Calculated properties

r2SCAN run on Co3Cu3C2 [R32] finished: net magnetization = 0.24 μ_B/atom
HLE16 run on ordered Ga0.8Al0.2P [I-4m2, no. 119] (remark: doubtful) finished: electron band mass = 0.19 m_e
OFR2 run on Sc2N3 [P-3m1, no. 164], in the unit cell of U2N3 finished: DOS within ~0.2 eV of E_F = 1.019 states/eV per atom
CHGNet 0.3.0 (machine-learned potential) run on Ca6TaSO7 [F-43m, no. 216] finished: longitudinal sound velocity v_l (polycrystalline) = 5.324 km/s, transverse wave speed c_T in a polycrystalline solid = 2.684 km/s, elastic Debye temperature θ_D = 351.3 K
r2SCAN run on AgBC4N4 [P-43m, no. 215], ε = +1.6% along [001], all other strain components zero finished: calculated minimum direct band gap = 4.649 eV
DD-RSH-CAM+SOC run on monoclinic WO3 [P21/c, no. 14], +1% isotropic strain within the (010) plane finished: calculated bandgap energy = 3.25 eV [measured: unstrained WO3 (monoclinic, P21/c): band gap = 2.8 eV]
PBEsol run on BaSr2Cu4 [Immm, no. 71] finished: calculated bandgap energy = 0.00 eV
r²SCAN+rVV10 run on antimonselite (Sb2Se3) finished: cell volume per atom = 27.8 Å^3/atom [measured: volume = 26.92 Å³/atom (diffraction)]
PBEsol run on CsTiI3 [P63/mmc, no. 194], +2% biaxial (10-10) strain at constant perpendicular cell length finished: DOS within ~0.2 eV of E_F = 0.890 states/eV per atom, spin polarization near E_F = 83.80 %, largest atomic spin magnetic moment = 1.070 μ_B, E_strain = 3.608 meV atom⁻¹, mean in-plane stress (negative in compression) = 0.656 GPa
HSE06+D3 run on CClN [Pmmn, no. 59] finished: maximum distance from N to its first-shell neighbors = 1.157 Å
r2SCAN run on CdSnBi2 [Fm-3m] finished: E_f = 0.20 eV/atom
HSE06 run on TaMnSe5 [P21/m, no. 11], uniaxially strained by -0.75% along [010] (remark: not the ground state) finished: calculated bandgap energy = 0.00 eV